First-principles data

Task: estimate the DFT-r2SCAN result for K3La3PtO8 (space group R-3m).
Answer: V/N 18.2 Å³/atom

Task: estimate the r2SCAN+U result for Bi2FeF11 (space group Ibam).
Answer: V/N 15.0 Å³/atom

Task: estimate the r2SCAN+rVV10 result for Ba6Pt2AuBr3 (space group C2/m).
Answer: V/N 36.1 Å³/atom

Q: What does DFT-r2SCAN give for KTb(SeO4)2 (space group P-3)?
A: The V/N is 17.0 Å³/atom.

Q: What does DFT-r2SCAN give for Ce2PH2Cl (space group P-3m1)?
A: The V/N is 18.4 Å³/atom.

Task: estimate the r2SCAN+rVV10 result for LaPuO2I2 (space group P4mm).
Answer: V/N 25.6 Å³/atom

Task: estimate the DFT-r2SCAN result for Sc6As2PSe3 (space group C2/m).
Answer: V/N 20.2 Å³/atom

Q: What does r2SCAN+rVV10 give for CaTiBi3 (space group Pbcm)?
A: The V/N is 28.1 Å³/atom.

Task: estimate the r2SCAN+rVV10 result for K3Ce2PaS6 (space group C2/m).
Answer: V/N 27.4 Å³/atom

Task: estimate the DFT-r2SCAN result for Sr2Au3Ga4Si (space group P-4m2).
Answer: V/N 21.0 Å³/atom

Task: estimate the DFT-r2SCAN result for Ti5Rh4Zn (space group P4/mmm).
Answer: V/N 14.8 Å³/atom

Experimentally, ZnIn2Se4 (I-4) has a volume of 26.60 Å³/atom (diffraction).
Task: estimate the r2SCAN+rVV10 result for ZnIn2Se4 (space group Fd-3m).
Answer: V/N 24.6 Å³/atom

Task: estimate the r2SCAN+U result for MgNiPt2O6 (space group Cmmm).
Answer: V/N 10.6 Å³/atom

Q: What does r2SCAN+rVV10 give for KLi2Np3S8 (space group R3m)?
A: The V/N is 24.8 Å³/atom.

Q: What does DFT-r2SCAN give for NaGa2VO6 (space group C2/c)?
A: The V/N is 13.2 Å³/atom.

Task: estimate the DFT-r2SCAN result for SrLa (space group P4/nmm).
Answer: V/N 46.8 Å³/atom

Q: What does DFT-r2SCAN give for Ba2Pd3GaSn4 (space group P-4m2)?
A: The V/N is 24.8 Å³/atom.

Q: What does DFT-r2SCAN give for Fe2Pt9Zn (space group P4/mmm)?
A: The V/N is 14.7 Å³/atom.

Q: What does r2SCAN+U give for Na2YMnO4 (space group C2/c)?
A: The V/N is 12.3 Å³/atom.

Q: What does r2SCAN+rVV10 give for LiAg2IBr2 (space group Cmc21)?
A: The V/N is 29.7 Å³/atom.

Q: What does DFT-r2SCAN give for SrIr3Si2 (space group P6/mmm)?
A: The V/N is 16.8 Å³/atom.

Task: estimate the DFT-r2SCAN result for NiPd9Sn2 (space group P4/mmm).
Answer: V/N 15.4 Å³/atom

Task: estimate the DFT-r2SCAN result for BaZnSn3 (space group I4mm).
Answer: V/N 28.7 Å³/atom

Q: What does r2SCAN+U give for NaPuSnCl6 (space group P-31c)?
A: The V/N is 29.1 Å³/atom.